DFT results

| compound | symmetry | system | functional | volume [Å³ per atom] | measured |
|---|---|---|---|---|---|
| Ag2SmGe2 | I4/mmm, No. 139 | biaxially strained by -1% in the (001) plane | r2SCAN | 20.4 | - |
| CaSrBa2Te4 | P2/m, No. 10 | - | WC | 37.4 | - |
| HfZr2SiO8 | Immm | - | r2SCAN | 11.4 | - |
| alpha-quartz GeO2 | P3121 | - | WC | 13.2 | volume = 13.53 Å³/atom (diffraction) |
| C2H8ClN5O | P-1, No. 2 | - | r²SCAN+D4 | 9.4 | volume = 9.67 Å³/atom (120 K, diffraction) |
| CuCo2NbTi | Ama2, No. 40 | - | r2SCAN | 13.4 | - |
| Ag5Zr | P4/mmm, No. 123 | - | r2SCAN | 18.1 | - |
| Au2CdGeS4 | Pmn21 | +0.8% biaxial strain in the (100) plane | PBEsol | 22.3 | - |